Calculations on Ta substituting for Ti in Ti2Co3Ni [R-3m] (1 in 8) with HSEsol yield a spin polarisation near the Fermi level of -19.27 %, a net magnetic moment of the simulation cell (spin only) of 10.07 μB and a largest atomic spin magnetic moment of 1.909 μB. Calculations on the point defect Mg_Sn^{×} in MgSc2Sn [P4/mmm, #123] (32 atoms/cell) with r2SCAN yield a mean outward relaxation of the nearest neighbours around the defect of -0.006 Å and a maximum host-atom displacement of 0.035 Å. With PET-MAD-S 1.6 (machine-learned potential), we obtain for Cl6Fr2InSc [Fm-3m, #225] a shear modulus (VRH average) of 7.93 GPa, a VRH Young's modulus of 21.11 GPa, a c11 of 45.16 GPa, a c12 of 8.81 GPa, a c44 of 4.20 GPa and a ν (Hill average) of 0.332. Calculations on Ge3MgSr(001) surface [Cmcm, #63] (8.1-Å-thick slab) with optB88-vdW yield a work function of 3.8 eV. With PBEsol, we obtain for Ca2Pd3 [Cmce, #64] (remark: without LO-TO splitting) a top zone-centre optical mode of 254 cm⁻¹. With r2SCAN+rVV10+SOC, we obtain for a neutral Nb vacancy (site 2 of 3) in TaNb3V2C3 [P3m1] (36-atom cell, from the pure elements) (remark: doubtful: it includes the strain energy of another functional's geometry) an energy of formation of 4.8 eV. With PBEsol, we obtain for the point defect In_Sn in Ir2NiSc3Sn3 [P-62m, #189] (16.7% In-doped) an electronic density of states near the Fermi level (within about 0.4 eV) of 0.418 states/eV per atom. Calculations on BeHg3Te4(100) surface [I-42m, #121] (6.3-Å-thick slab) with TASK yield an ionisation energy of 5.6 eV. Calculations on NiRh2(10-10) surface [P-3m1, #164] (9.1-Å-thick slab) with r2SCAN (remark: doubtful: it includes the strain energy of another functional's geometry) yield a surface formation energy of 2.4 J m⁻². Calculations on Pt7Sn3 [C2/m, #12] with HSE06 (remark: doubtful: it includes the strain energy of another functional's geometry) yield a formation energy of -0.5 eV atom⁻¹. With PBEsol, we obtain for As2In3Sb(110) surface [Cmc21, #36] (8.6-Å-thick slab) a CBM depth below vacuum of 3.9 eV. Calculations on the point defect Zr_Ti in PdTe4Ti [P-3m1, #164] (1 in every 4 substituted) with rVV10 yield an energy of substitution of -0.6 eV. In the lab, ZnSiN2 (Pna21) shows a = 5.246, b = 6.28, c = 5.022 Å (powder XRD, on the paper's own axes). Calculations on orthorhombic zinc silicon nitride [Pna21, #33] with r2SCAN yield an a-axis length of 5.235 Å, a cell parameter along the b axis of 6.253 Å and a c-axis length of 5.022 Å. With HSE06, we obtain for the point defect V_Hf^{×} in B33 HfPt (24 atoms/cell) an electronic density of states near the Fermi level (within about 0.4 eV) of 0.453 states/eV per atom. Calculations on a 2D sheet of Br2CdFTl [P21/m, #11] (1L nanosheet) with HSE06 yield a calculated min. direct gap of 4.396 eV. With HSE06, we obtain for a neutral Mo-on-Nb antisite in NbMo5 [C2/m] (36-atom cell) an electronic density of states near the Fermi level (within about 0.4 eV) of 0.437 states/eV per atom. Calculations on the point defect Sr_K in C2KNa [Pnma, #62] (1 in every 8 substituted) with PBEsol yield an energy of substitution of 0.4 eV. With HSE06, we obtain for a (100) slab of CoGe2 (cobalt digermanide) (about 7 Å thick, with nickel in place of the outermost cobalt) a work function of 4.8 eV. Calculations on the point defect V_P^{×} in Cu3PS4 (copper thiophosphate) [P-43m, #215] (32 atoms/cell) with PBEsol yield an electronic density of states near the Fermi level (within about 0.4 eV) of 0.508 states/eV per atom. With PBEsol, we obtain for AuCsSSe2(001) surface [C2/c, #15] (14.1-Å-thick slab) a CBM depth below vacuum of 3.4 eV. Calculations on MoIr6Ga [P4/mmm] with PET-MAD-S 1.6 (machine-learned potential) yield a c44 of 205.8 GPa, a largest normal-mode wavenumber at the simulation cell's Brillouin-zone center of 214.9 cm⁻¹, a ν (Hill average) of 0.268, a polycrystalline longitudinal sound velocity of 4.897 km/s, a polycrystalline transverse sound velocity of 2.758 km/s and a ΘD (elastic) of 375.8 K. In the lab, undoped YNbO4 (C2/c) shows a band gap of 4.1 eV (powder, absorption edge and luminescence excitation). With PBEsol, we obtain for Sb substituting for Y in tetragonal YNbO4 [I41/a] (1 in 8) (remark: doubtful: the cell's symmetry or starting geometry may have kept it from a lower structure) a calculated largest Eg near the Fermi energy of 2.918 eV and a calculated E_gap (HOMO-LUMO) of 2.918 eV. With LDA, we obtain for a neutral Ni interstitial in NiCo2Te4 [I41/amd] (28-atom cell) an electronic density of states near the Fermi level (within about 0.4 eV) of 0.480 states/eV per atom. With MACE-MPA-0 (machine-learned potential), we obtain for Cd3Mg2SeTe4 [R3m, #160] (remark: without LO-TO splitting) a top zone-centre optical mode of 274 cm⁻¹. With HISS, we obtain for the (110) surface of Zr5Ru4Ni [P4/mmm] (9.1 Å film) (remark: doubtful: it includes the strain energy of another functional's geometry) a surface formation energy of 2.3 J m⁻². With vdW-DF3-opt1, we obtain for As6Ga7P [R3m, #160] a calculated largest Eg near the Fermi energy of 0.377 eV and a calculated E_gap (HOMO-LUMO) of 0.377 eV. Calculations on a neutral P vacancy (site 5 of 7) in Ga6Al2P7Sb [P1] (32-atom cell, from the pure elements) with MACE-MPA-0+D3(BJ) (machine-learned potential) yield an energy of formation of 2.6 eV. With PBEsol, we obtain for CuMg3Pd [Cmcm, #63] a minimum optical phonon frequency ω_min at the Γ point (imaginary modes negative) of 57.38 cm⁻¹. Calculations on Ga substituting for B in ThRh2B2C [I4/mmm] (1 in 10) with PBEsol yield an electronic density of states near the Fermi level (within about 0.4 eV) of 0.249 states/eV per atom. With r2SCAN, we obtain for BiIrTh [F-43m, #216] a V/N of 27 Å^3/atom. Calculations on a (001) slab of FeF2 (iron(II) fluoride) (about 10 Å thick, with chlorine in place of the outermost fluorine) with HSE06 yield a net spin moment of 1.3 μB/atom. With HSE06, we obtain for Sb2TeY3(11-20) surface [P-3m1, #164] (8.6-Å-thick slab) an electronic density of states near the Fermi level (within about 0.2 eV) of 0.426 states/eV per atom.